Compound  Space group  Case  Theory  Remark  Result  experiment
RbBiIn2I6  R3, #146  -  TASK  -  calculated smallest direct gap 2.083 eV  -
GaAl2P2N  Imm2, #44  -  PBEsol  -  calculated smallest direct gap 0.767 eV  -
AgAsSe2  R3m  on the lattice of NaAsSe2  PBE0  -  calculated smallest direct gap 1.641 eV  unstrained AgAsSe2 (rocksalt (B1), Fm-3m): band gap 0.9 eV
AlN  P4_2/mnm, #136  at 12 GPa  OFR2  -  calculated smallest direct gap 4.273 eV  AlN (F-43m): smallest direct gap 5.93 eV (film, spectroscopic ellipsometry)
Al3B2P5  Imm2, #44  -  HSE06  -  calculated smallest direct gap 1.312 eV  -
chalcopyrite CuBSe2  -  +3% uniaxial strain along [110], other dimensions held  RS-DDH  -  calculated smallest direct gap 2.256 eV  -
Cd2MgZn3S6  P1, #1  -  LDA  -  calculated smallest direct gap 1.776 eV  -
Zn3Ga2Se6  R3, #146  +2% uniaxial strain along [0001], other dimensions held  DD-r2SCANH  -  calculated smallest direct gap 2.584 eV  -
Ga5AlN6  Cmmm  -  DD-RSH-CAM  -  calculated smallest direct gap 3.232 eV  -
γ-InSe  R3m, #160  -  PBEsol+D3  -  calculated smallest direct gap 0.221 eV  smallest direct gap 1.35 eV (rhombohedral)
LuSbO4  P2/c, #13  on the lattice of LuBiO4  ωB97X  -  calculated smallest direct gap 8.516 eV  -
BiAuTe2  R-3m, #166  -  GW (G0W0@HSE06)  -  calculated smallest direct gap 1.626 eV  -
BaCdOPo  P6_3mc, #186  +0.75% biaxial strain in the (10-10) plane  r2SCAN  -  calculated smallest direct gap 1.141 eV  -
Ba2SrNSb  P4/mmm  -  HSE06  -  calculated smallest direct gap 0.322 eV; hole mass (harmonic mean over directions) 0.315 m_e  -
Pb2Sn2SeTe3  R3m, #160  -  HSE12s+SOC  doubtful: the gap is so narrow that the bands may be crossed or inverted  calculated smallest direct gap 0.103 eV  -
K2Mg3SnP4  C222  -  PBEsol  -  calculated smallest direct gap 1.357 eV  -
Pb2SnSSe2  P-3m1  -  r2SCAN  -  calculated smallest direct gap 0.286 eV  -
GaAl2PAs2  I-4m2, #119  +2% uniaxial strain along [001]  vdW-DF3-opt1  -  calculated smallest direct gap 1.385 eV  -
Pb4S2SeTe  Cm  -  HSE06  -  calculated smallest direct gap 0.966 eV  -
KGaC2O6  R-3, #148  on the lattice of KAlC2O6  PBEsol  -  calculated smallest direct gap 4.815 eV  -
CaGeP2O8  C2/m, #12  on the lattice of SrGeP2O8  PBEsol  -  calculated smallest direct gap 4.083 eV  -
AcHgO6I  P312, #149  +2% biaxial strain in the (10-10) plane  HSE06  -  calculated smallest direct gap 3.074 eV  -
ZnYGaSe2STe  P1, #1  on the lattice of ZnInGaSe2STe  HSE06  -  calculated smallest direct gap 2.865 eV  -
β-TeO3  -  +3% uniaxial strain along [0001], other dimensions held  PBEsol  -  calculated smallest direct gap 1.069 eV  -
CsZn4P3  P4/mmm  +2.4% uniaxial strain along [001], other dimensions held  PBEsol  doubtful: the gap is so narrow that the bands may be crossed or inverted  calculated smallest direct gap 0.097 eV  -
delafossite AgInO2  -  -1% uniaxial strain along [11-20]  r2SCANh  -  calculated smallest direct gap 2.376 eV  unstrained AgInO2 (3-layer polytype, R-3m): smallest direct gap 3.0 eV (powder, diffuse reflectance)
CaCu2SiSe4  I-42m, #121  -  r2SCAN  -  calculated smallest direct gap 1.677 eV  -
RuAsSe  P2_1/c, #14  on the lattice of FeAsSe  DD-RSH-CAM  -  calculated smallest direct gap 1.654 eV  -
chalcopyrite MgSiAs2  -  +3% biaxial strain in the (001) plane  HSE06  -  calculated smallest direct gap 1.558 eV; energy relative to the unstrained cell 9.222 meV/atom; mean in-plane stress, positive in tension 2.054 GPa  unstrained MgSiAs2 (I-42d): optical gap 1.83 eV (at an unstated temperature)
CdMg2STe2  C222, #21  -  HSE06  -  calculated smallest direct gap 1.434 eV; hole mass (harmonic mean over directions) 0.446 m_e  -
Mg3ZnSe2Te2  Amm2, #38  -  HISS  -  calculated smallest direct gap 2.695 eV  -
CsTlCu2Br3Cl  P1, #1  +2.4% biaxial strain in the (001) plane  DD-RSH-CAM+SOC  -  calculated smallest direct gap 5.219 eV  -